Within DFT-r2SCAN, Nb6FeRu (space group Pm-3) is found to have a density of states within about 0.4 eV of the Fermi energy of 0.763 states/eV per atom. V4GeSiN2 (space group P-6m2) was studied in PET-OMat-S (machine-learned potential), where its volume per atom equals 11.5 Å³ per atom. Na3BaSr2AsSb2 (space group Amm2) was studied in PET-MAD-S 1.6 (machine-learned potential), where its polycrystalline shear modulus in the Voigt-Reuss-Hill approximation equals 22.31 GPa, its Young's modulus (Voigt–Reuss–Hill average) equals 53.75 GPa, its highest Γ-point phonon frequency of the simulation cell equals 195.2 cm⁻¹, its mixing enthalpy with respect to P-62m Na3Ba3AsSb2 and P-62m Na3Sr3AsSb2 equals 1.436 meV per atom, its Poisson's ratio (Voigt–Reuss–Hill average) equals 0.204 and its v_L (polycrystal) equals 3.825 km s⁻¹. Within DFT-PBEsol, rhombohedral HgMg2Se5Zn2 (space group R3m) is found to have a lowest Γ-point phonon frequency excluding acoustic modes (imaginary reported as negative) of 20.61 cm⁻¹. A bismuth-on-arsenic substitution (BiAs) in monoclinic As2BaO8Pt (space group C2/m) (1 in 6) was studied in BLYP (remark: doubtful: it includes the strain energy of another functional's geometry), where its ΔE_sub equals 2.36 eV. Within r2SCAN+rVV10, SnB2O3F2 (space group P31m) is found to have a hole effective mass (harmonic mean over directions) of 1.530 m_0, a polycrystalline shear modulus in the Voigt-Reuss-Hill approximation of 58.28 GPa, a Young's modulus (Voigt–Reuss–Hill average) of 138.9 GPa, a C11 of 257.5 GPa and a C12 of 68.28 GPa. Within DFT-PBEsol, a (0 0 1)-oriented orthorhombic AlY2 surface (space group Pnma) (18.7 Å film) is found to have an E_vac − E_F of 3.41 eV. Within DFT-r2SCAN, alpha-cobalt metal (space group P6_3/mmc) is found to have a density of states within about 0.4 eV of the Fermi energy of 0.834 states/eV per atom, a degree of spin polarisation around E_F of -69.99 % and a largest atomic spin magnetic moment of 1.852 Bohr magnetons. In experiments on it, the ordered moment is 1.71 μB (powder, for Co). a (11-20)-oriented rhombohedral Br6Hg2NaRb surface (space group R-3) (3.6 Å film) was studied in DFT-r2SCAN (remark: doubtful: the cells may differ in a second way, such as a distortion that only some of them made, so their differences needn't come from the stated change), where its electron affinity χ equals 3.35 eV. Neutral interstitial silicon (Si_i) in monoclinic Ba3Ga4Si2 (space group C2/m) (27-atom cell) was studied in DFT-r2SCAN, where its density of states within about 0.4 eV of the Fermi energy equals 0.384 states/eV per atom. Within GAM, a neutral V vacancy in SrAlVO5 (space group C2/c) (32-atom cell) is found to have a M_tot per cell of 0.999 Bohr magnetons and a largest atomic spin magnetic moment of 0.415 Bohr magnetons. Te substituting for Br in YClBr2 (space group C2/m) (1 in 16) was studied in evGW@r2SCAN (remark: doubtful), where its computed maximum bandgap in the neighbourhood of the Fermi energy equals 3.634 eV. Within DFT-HSE06, trigonal C6CrNb2Ta3 (space group P3m1) is found to have a density of states within about 0.4 eV of the Fermi energy of 0.248 states/eV per atom, a degree of spin polarisation around E_F of -10.12 % and a largest atomic spin magnetic moment of 2.491 Bohr magnetons. Within r2SCAN+rVV10, a sheet of Cu2Te (space group Cmcm) (1 layer) is found to have a heat of formation of 0.10 eV atom⁻¹. A (110)-oriented film of IO2PbSb (about 11 Å thick (on the ordered crystal's own axes), with Br for the outermost I) was studied in DFT (LDA), where its electron affinity χ equals 3.77 eV. a (1 0 0)-oriented tetragonal AgBaFS surface (space group P4/nmm) (16.8 Å film) was studied in BEEF-vdW, where its electron affinity χ equals 2.83 eV. rhombohedral GaIn8Mg6 (space group R-3) was studied in DFT-PBEsol, where its density of states within about 0.4 eV of the Fermi energy equals 0.411 states/eV per atom, its polycrystalline shear modulus in the Voigt-Reuss-Hill approximation equals 9.83 GPa, its Young's modulus (Voigt–Reuss–Hill average) equals 27.39 GPa, its C11 equals 52.60 GPa, its C12 equals 33.13 GPa and its C13 equals 38.76 GPa. Within DFT (LDA), tetragonal Hf4Ru5Sn (space group P4/mmm) is found to have a density of states within about 0.2 eV of the Fermi energy of 0.244 states/eV per atom. monoclinic InPS (space group P2_1/m) was studied in DFT-PBEsol, where its a equals 3.914 Å, its b-axis length equals 3.669 Å, its cell parameter along the c axis equals 8.354 Å, its ρ_calc equals 4.934 g/cc, its mean NN distance equals 2.502 Å and its average nearest-neighbor distance around P (CN = 3) equals 2.410 Å. tetragonal Ba5Sr4 (space group I4/mmm) was studied in PET-MAD-S 1.6 (machine-learned potential), where its C44 equals 10.69 GPa and its Poisson's ratio (Voigt–Reuss–Hill average) equals 0.264. Sc substituting for Zr (site 3 of 3) in HfZr5In6 (space group Immm) (1 in 15) was studied in DFT-HSE06, where its density of states within about 0.4 eV of the Fermi energy equals 0.518 states/eV per atom. A neutral silicon vacancy (VSi) (next to 1 Ge and 3 Si) in orthorhombic GeSi3 (space group Pmmn) (32-atom cell, Si-rich) was studied in mBEEF (remark: doubtful: it includes the strain energy of another functional's geometry), where its defect formation energy equals 4.43 eV. Within DFT-PBEsol, a phosphorus-on-germanium substitution (PGe) in orthorhombic GeSi3Sn4 (space group Amm2) (1 in 4) is found to have a computed electronic gap between occupied and empty levels of 0.000 eV. Bi substituting for Sr in BaSr2AlO4F (space group I4/mcm) (1 in 8) was studied in DFT (LDA), where its M_tot per cell equals 1 Bohr magnetons and its largest atomic spin magnetic moment equals 0.292 Bohr magnetons. Neutral interstitial scandium (Sc_i) in trigonal Ba3O9Sc2W (space group P-3m1) (30-atom cell) was studied in DFT-r2SCAN, where its computed maximum bandgap in the neighbourhood of the Fermi energy equals 2.317 eV and its computed electronic gap between occupied and empty levels equals 0.000 eV. a (0 1 0)-oriented orthorhombic CaGa2Ge2Sr2 surface (space group Immm) (6.9 Å film) was studied in DFT-r2SCAN, where its E_vac − E_F equals 3.41 eV. Within DFT (LDA), ZrHf2Se5S (space group Cm) is found to have a computed electronic band gap of 0.34 eV. Within r2SCAN+D3(BJ)-ATM, a (0 1 0)-oriented orthorhombic GePdZr surface (space group Pnma) (7.9 Å film) is found to have an E_vac − E_F of 4.28 eV. A neutral nickel vacancy (Vac_Ni) (next to 5 Si and 3 V) in rhombohedral Ni2Si3V (space group R3m) (24-atom cell, from the pure elements) was studied in DFT-PBEsol, where its defect formation energy equals 1.66 eV. NaCuC2 (space group P4/mmm) was studied in PBEsol+D3(BJ), where its computed minimum vertical band gap equals 1.153 eV. Within SevenNet-l3i5 (machine-learned potential), A15 GaNb3 is found to have a heat of formation of -0.17 eV atom⁻¹. Within rev-vdW-DF2, a carbon-on-phosphorus substitution (CP) in rhombohedral Ge2P2Sr (space group R-3m) (1 in 14) is found to have a density of states within about 0.4 eV of the Fermi energy of 0.112 states/eV per atom.